Calculations on InGa₂N₃ (P3m1) with DFT (LDA) yield a volume of 12.5 Å³/atom.
With DFT-r2SCAN, we obtain for BaZrN₂ (P4/nmm) a volume of 18.3 Å³/atom.
Calculations on Pb₅ZnS₃Se₃ (R3) with MACE-MPA-0 (machine-learned potential) yield a volume of 33.2 Å³/atom.
With MS-B86bl, we obtain for Pb₃SeO₄I₂ (Amm2) a volume of 22.9 Å³/atom.
Calculations on ZrAgIn (P6₃/mmc) with vdW-DF3-opt2 yield a volume of 20.2 Å³/atom.
With DFT-r2SCAN, we obtain for La₂CoRh₂Ni (C2/m) (+1.6% [010] uniaxial strain) a volume of 17.4 Å³/atom.
In experiments on LuPO4 (I41/amd) at ambient pressure, the volume is 11.40 Å³/atom (diffraction). Calculations on zircon-type LuPO₄ (I4₁/amd) (pressurized to 8 GPa) with BEEF-vdW yield a volume of 11.3 Å³/atom.
With DFT-PBEsol, we obtain for W₂RuCuAl₈ (P312) a volume of 14.6 Å³/atom.
With DFT-HSE06, we obtain for Zn2SnSiSb4 (I-4) a volume of 29.6 Å³/atom.
With DFT-PBEsol, we obtain for Sc₂ZrIn (P4/mmm) (-2% isotropic strain within the (001) plane) a volume of 22.0 Å³/atom.
Calculations on Hf₂Zr₂CN₃ (P4/mmm) with DFT-r2SCAN yield a volume of 12.1 Å³/atom.
With r²SCAN+rVV10, we obtain for Cu₂CdSnS₂Se₂ (C2) (+1.5% isotropic strain within the (001) plane) a volume of 22.8 Å³/atom.